Simulation summary

- K in Im3̄m: PET-MAD-S 1.6 (machine-learned potential) volume 75.4 Å³/atom; vs measured: volume = 72.23 Å³/atom (78 K, diffraction)
- TiMoN₂ in P6̄m2: MACE-MPA-0 (machine-learned potential) volume 9.8 Å³/atom
- ordered Ga₀.₆₂₅Al₀.₃₇₅N in Cm, uniaxial strain ∥ [001]: -2%: GGA-PBEsol volume 10.9 Å³/atom
- BN in F4̄3m, under biaxial strain of +1% in the (001) plane: GGA-PBE volume 6.0 Å³/atom; vs measured: unstrained BN (F-43m): volume = 5.91 Å³/atom (diffraction)
- Al₃SbAs₂ in P3m1: MACE-MPA-0 (machine-learned potential) volume 25.2 Å³/atom
- Ru₃HgC in Pm3̄m, uniaxial strain ∥ [110]: -3%: GGA-PBEsol volume 13.2 Å³/atom
- ordered Mg₀.₅Hg₀.₅Se in Pm, under biaxial strain of -0.5% in the (001) plane: PET-OMat-S+D3(BJ) (machine-learned potential) volume 27.5 Å³/atom
- alpha-SnSe: LDA volume 25.7 Å³/atom; vs measured: SnSe (Fm-3m): volume = 27.27 Å³/atom (diffraction)
- SrPbRu₂O₆ in Amm2, under biaxial strain of +0.8% in the (001) plane: GGA-PBEsol volume 12.1 Å³/atom
- Bi3SbTe6 in Pm, -2.4% uniaxial strain along [100]: rev-vdW-DF2 volume 34.1 Å³/atom
- K₂PbGeO₄ in C2: SevenNet-0+D3(BJ) (machine-learned potential) volume 17.6 Å³/atom
- NbWTe₄ in P6̄m2, uniaxial strain ∥ [11̄00]: +3%: rev-vdW-DF2 volume 26.4 Å³/atom